{"compound": "Ba2AsI", "space_group": "R-3m", "method": "HSE06", "highest Γ-point phonon frequency of the simulation cell [cm-1]": 136.7}
{"compound": "Ba2MgInZn2Ga4", "space_group": "C222, No. 21", "method": "PBEsol", "remark": "without LO-TO splitting", "highest phonon wavenumber at q = 0 (without LO–TO splitting) [cm-1]": 243}
{"compound": "Pd2Ge", "space_group": "I4/mmm", "method": "HSE12s", "density of states within about 0.2 eV of the Fermi energy [states/eV per atom]": 0.248, "⟨vF⟩ [10⁵ m/s]": 10.88}
{"compound": "ordered ZrSiTe0.5Se0.5", "space_group": "P4mm, No. 99", "system": "+2% equibiaxial strain in (110)", "method": "HSE06", "remark": "without LO-TO splitting", "highest phonon wavenumber at q = 0 (without LO–TO splitting) [cm-1]": 345}
{"compound": "MgZr6Al", "space_group": "P4/mmm, No. 123", "method": "HSE06", "elastic stiffness constant C33 [GPa]": 143.4, "elastic stiffness constant C44 [GPa]": 65.69, "Poisson's ratio (Hill)": 0.259, "longitudinal sound velocity vl (polycrystalline) [km/s]": 5.313, "isotropic aggregate VS [km/s]": 3.030, "θD from the mean sound velocity [K]": 360.0}
{"compound": "V3Si2", "space_group": "P4/mbm", "method": "PET-MAD-S 1.6 (machine-learned potential)", "bulk modulus K [GPa]": 177}
{"compound": "zinc-blende ZnSe", "space_group": "F-43m, No. 216", "system": "uniaxial strain ε = +3% along [001]", "method": "Stillinger-Weber (force field)", "energy difference ΔE with respect to the unstrained lattice [meV per atom]": 3.845, "axial stress under uniaxial loading (tensile positive) [GPa]": 1.841}
{"compound": "TiMo2GaC2", "space_group": "P63/mmc", "method": "PET-OMAD-S (machine-learned potential)", "bulk modulus K [GPa]": 212}
{"compound": "CdZnSeTe", "space_group": "P3m1", "method": "Stillinger-Weber (force field)", "lowest zone-center optical phonon frequency (negative if imaginary) [cm-1]": 39.84}
{"compound": "LiNbO3-type zinc tin trioxide", "system": "+2% equibiaxial strain in (11-20)", "method": "r²SCAN", "remark": "without LO-TO splitting", "highest phonon wavenumber at q = 0 (without LO–TO splitting) [cm-1]": 680}
{"compound": "monoclinic V6C5", "space_group": "C2/m, No. 12", "method": "r²SCAN", "density of states within about 0.4 eV of the Fermi energy [states/eV per atom]": 0.464}
{"compound": "LaPd2Al3", "space_group": "P6/mmm, No. 191", "method": "r²SCAN", "cell parameter a [Å]": 5.499, "unit cell dimension c [Å]": 4.257, "D_calc [g/cc]": 6.445, "mean nearest-neighbour (NN) spacing [Å]": 2.742, "observed": "a = 5.508, c = 4.227 Å (diffraction)"}
{"compound": "CsScO2", "space_group": "R-3m, No. 166", "method": "PBEsol", "theoretical lowest direct bandgap [eV]": 2.566}
{"compound": "LaFe2SbAs", "space_group": "Cmcm", "method": "HISS", "remark": "doubtful: the cell isn't fully relaxed", "volume per atom [Å^3/atom]": 21.7}
{"compound": "Zn2Ga3ScO8", "space_group": "R-3m, No. 166", "system": "lattice fixed to that of Zn2Ga3AlO8", "method": "PBEsol", "lowest zone-center optical phonon frequency (negative if imaginary) [cm-1]": 109.7, "average ε∞": 4.264, "n_avg (long-wavelength limit, mean over directions)": 2.065, "birefringence Δn (ne − no)": 0.018}
{"compound": "2H-niobium(IV) sulfide", "space_group": "P63/mmc, No. 194", "system": "-2.4% equibiaxial strain in (0001)", "method": "BEEF-vdW", "density of states within about 0.2 eV of the Fermi energy [states/eV per atom]": 0.869, "energy difference ΔE with respect to the unstrained lattice [meV per atom]": 17.65, "direction-averaged in-plane stress σip (positive for tension) [GPa]": -5.738}
{"compound": "ordered GeS0.5Se0.5Te", "space_group": "P3m1, No. 156", "method": "r2SCAN+D3(BJ)", "lowest zone-center optical phonon frequency (negative if imaginary) [cm-1]": 14.05}
{"compound": "Sc3Cu2Zn", "space_group": "P4/mmm, No. 123", "method": "LDA", "lowest zone-center optical phonon frequency (negative if imaginary) [cm-1]": 102.6}
{"compound": "CaMn2NP", "space_group": "Cmcm, No. 63", "method": "r²SCAN", "remark": "doubtful", "E_f [eV/atom]": -0.82}
{"compound": "ordered Cs0.5K0.5InPb", "space_group": "P4mm, No. 99", "method": "MACE-MPA-0 (machine-learned potential)", "shear modulus (VRH average) [GPa]": 6.95, "polycrystalline Young's modulus (Hill) [GPa]": 17.89, "elastic stiffness constant C11 [GPa]": 22.58, "elastic stiffness constant C12 [GPa]": 10.79, "elastic stiffness constant C13 [GPa]": 10.05, "elastic stiffness constant C33 [GPa]": 19.75}
{"compound": "W2IrRu", "space_group": "P4/mmm, No. 123", "method": "r²SCAN", "ρab (phonon-limited, 300 K) [μΩ-cm]": 10.75, "c-axis ρe-ph at room temperature [μΩ-cm]": 17.84, "λep": 0.619, "300 K electron mean free path [nm]": 6.245}
{"compound": "PbSe2 (lead diselenide)", "space_group": "I4/mcm, No. 140", "system": "+1.5% biaxial strain in (001), no Poisson relaxation", "method": "r²SCAN", "remark": "doubtful: the gap is so narrow that the bands may be crossed or inverted", "theoretical lowest direct bandgap [eV]": 0.457}
{"compound": "GdSc3In2N6", "space_group": "P3m1, No. 156", "method": "r²SCAN", "volume per atom [Å^3/atom]": 12.5}
{"compound": "GeAs2Te4", "space_group": "R-3m, No. 166", "method": "r2SCAN+rVV10", "lowest zone-center optical phonon frequency (negative if imaginary) [cm-1]": -64.93}